Computed values

- BaPbZr2O6 [Amm2]: DFT-LDA effective mass of electrons 0.63 m_e
- SrAgCrF6 [P-31c, #163]: r2SCAN meta-GGA magnetic moment 0.33 μB per atom
- B6N5Sb [R32, #155]: rVV10 (remark: doubtful) effective mass of electrons 0.98 m_e
- 3C-gallium phosphide: GGA-PBE empirically predicted hardness H_V 7.411 GPa, polycrystalline longitudinal sound velocity 6.066 km/s, aggregate shear-wave velocity V_S 3.536 km/s, Debye characteristic temperature from elastic data 421.3 K [measured: Knoop hardness 8.34 GPa, longitudinal speed of sound 6.32 km/s (298 K), transverse speed of sound 3.75 km/s, Debye temperature 450 K (zincblende, 0 K)]
- TaWMo2N4 [P3m1, #156]: GGA-PBE near-Fermi-level density of states (DOS, window half-width ≈ 0.2 eV) 0.705 states/eV per atom
- VSSe, freestanding sheet, lattice fixed to that of MoSSe: MS2 theoretical band gap 0.49 eV
- PbZnSeTe [Pmm2]: DFT-LDA theoretical band gap 0.00 eV
- Sc2InN3 [C2/m], C2/m order with 44% unlike pairs: r2SCAN meta-GGA relative energy vs. the C2/m ordering with 50% heteroatomic pairs -4.792 meV atom⁻¹
- hexagonal lanthanum oxysulfide, (11-20) in-plane biaxial strain of +2.4%: optB88-vdW cell volume per atom 20.6 Å³/atom [measured: unstrained La2O2S (P-3m1): volume 19.70 Å³/atom (diffraction)]
- tetragonal BTO, +1.8% shear deformation between [110] and [001]: PET-OMat-S (machine-learned potential) (remark: doubtful: the cells may differ in a second way, such as a distortion that only some of them made, so their differences needn't come from the stated change) energy relative to the unstrained structure -0.847 meV atom⁻¹, σ_shear 0.961 GPa
- WMoS2Se2 [P-6m2, #187]: PET-MAD-S 1.6+D3(BJ) (machine-learned potential) formation energy from the elements -0.87 eV atom⁻¹
- MgZnSi2O6 [R3, #146]: GGA-PBEsol Hill-averaged shear modulus G_H 101.1 GPa, E_VRH 259.2 GPa, elastic stiffness c11 432.0 GPa, elastic stiffness c12 152.6 GPa, elastic stiffness c13 83.29 GPa
- PdTeSe [P21/c, #14], +0.8% axial strain in the [001] direction: GGA-PBE largest Te–ligand distance in the first coordination shell 2.832 angstrom, average transverse strain -0.415 %
- rock-salt scandium nitride, -1.2% axial strain in the [110] direction: WC near-Fermi-level density of states (DOS, window half-width ≈ 0.2 eV) 0.029 states/eV per atom
- CdMnSeTe [Cm, #8]: GGA-PBE largest single-site spin moment (m_max) 4.066 μB
- Ge2Si [P3m1, #156], ε = +1.5% along [11-20], all other strain components zero: HSE06@PBE theoretical smallest direct gap 0.958 eV
- AlN [P63/mmc]: GGA-PBE cell volume per atom 8.6 Å³/atom [measured: AlN (P63mc): volume 10.43 Å³/atom (diffraction)]
- LiScHf2O6 [Pmm2, #25]: MACE-MPA-0 (machine-learned potential) (remark: without LO-TO splitting) top zone-centre optical mode 773 cm⁻¹
- SnSi7C8 [Pm, #6]: GGA-PBE harmonic mean of the directional hole effective masses 0.671 m_e, Hill-averaged shear modulus G_H 162.6 GPa, E_VRH 383.0 GPa, Poisson's ratio (Voigt–Reuss–Hill average) 0.178, empirically predicted hardness H_V 24.55 GPa
- La2Ni8ZnGa [P-6m2]: GGA-PBEsol cell volume per atom 14.4 Å³/atom
- Mg3ZnSeTe3 [R3m]: PET-MAD-S 1.6 (machine-learned potential) bulk modulus K 40 GPa
- La6CdInC2 [P4/mmm, #123]: MACE-MPA-0 (machine-learned potential) min. optical phonon freq. at Γ (imag. as negative) -117.8 cm⁻¹
- Mn2Fe2PdNi3 [Pmmm, #47], +1.5% axial strain in the [010] direction: GGA-PBE near-Fermi-level density of states (DOS, window half-width ≈ 0.2 eV) 1.059 states/eV per atom, spin polarisation near the Fermi level -54.24 %, largest single-site spin moment (m_max) 3.392 μB, energy relative to the unstrained structure 0.848 meV atom⁻¹, uniaxial stress (tension positive) 1.615 GPa
- ScNbPSe2 [R3m, #160]: PBE+D3(BJ) cell volume per atom 19.8 Å³/atom
- MgCNi3 [Pm-3m, #221]: GGA-PBE cell volume per atom 11.1 Å³/atom
- Ca2TiSnO6 [P4/mmm, #123]: GGA-PBE (remark: doubtful: it includes the strain energy of another functional's geometry) formation energy from the elements -2.49 eV atom⁻¹
- GaTe (gallium telluride), freestanding sheet: GGA-PBE VBM depth below vacuum 5.30 eV
- o-hafnia [Pca21, #29], -1.6% axial strain in the [010] direction: HSE06@PBE theoretical smallest direct gap 6.515 eV [measured: unstrained HfO2 (monoclinic, P21/c): smallest direct gap 5.61 eV (powder, 300 K, diffuse reflectance)]
- Sb2O2ClBr, freestanding sheet, uniaxial strain of +4.8% in the sheet plane, transverse to the shortest primitive vector, no Poisson relaxation: GGA-PBEsol avg. NN distance r_NN 2.375 angstrom, vertical distance between the top and bottom atoms 5.529 angstrom, shortest O–X distance (X in the first shell) 2.113 angstrom, largest O–ligand distance in the first coordination shell 2.525 angstrom
- PtSSe [P1]: PET-OMAD-S (machine-learned potential) (remark: doubtful: it includes the strain energy of another functional's geometry) formation energy from the elements -0.41 eV atom⁻¹
- Cd2HgS2Se [P3m1, #156], +1.6% equibiaxial strain in (0001), other strain components zero: PET-MAD-S 1.6 (machine-learned potential) energy relative to the unstrained structure 4.968 meV atom⁻¹, mean in-plane stress (negative in compression) 1.823 GPa
- MoP [P63/mmc], +2% biaxial strain in the (0001) plane: SevenNet-l3i5 (machine-learned potential) (remark: without LO-TO splitting) top zone-centre optical mode 386 cm⁻¹ [measured: unstrained MoP (P-6m2): highest zone-centre phonon 409 cm⁻¹ (single crystal, Raman at room temperature)]